r²SCAN+D3 gives strontium pyroniobate (Sr2Nb2O7) (Cmc2_1) an energy of formation of -3.23 eV/atom.
Experiment gives PbCl2 (Pnma) a formation enthalpy of -359.5 kJ/mol (at 298 K). r²SCAN-L gives cotunnite (lead chloride) (Pnma) an energy of formation of -1.39 eV/atom.
Experimentally, BeCl2 (Ibam) has a formation enthalpy of -490.8 kJ/mol (orthorhombic, 298 K). HSE06 gives α-beryllium chloride an energy of formation of -1.55 eV/atom.
In experiments on V2O5 (Pmmn), the formation enthalpy is -370.6 kcal/mol, or -2.296 eV/atom (298.15 K). rev-vdW-DF2 predicts that α-vanadium pentoxide has an energy of formation of -2.40 eV/atom.
PBE predicts that LaNiO2 (P4/mmm) has an energy of formation of -2.15 eV/atom.
In the lab, ZnS (phase not stated) shows a formation enthalpy of -205.98 kJ/mol (298.15 K). revPBE+D3 gives wurtzite zinc sulfide (P6_3mc) an energy of formation of -0.80 eV/atom.
Experimentally, AuSn (P63/mmc) has a formation enthalpy of -30.5 kJ/mol (at 273 K, by metal solution calorimetry). MACE-MPA-0 (a learned potential that was trained on PBE), at its own relaxed structure and not DFT's gives δ-AuSn (P6_3/mmc) an energy of formation of -0.18 eV/atom.
vdW-DF3-opt2 gives chromium gallium carbide (Cr2GaC) (P6_3/mmc) an energy of formation of -0.17 eV/atom.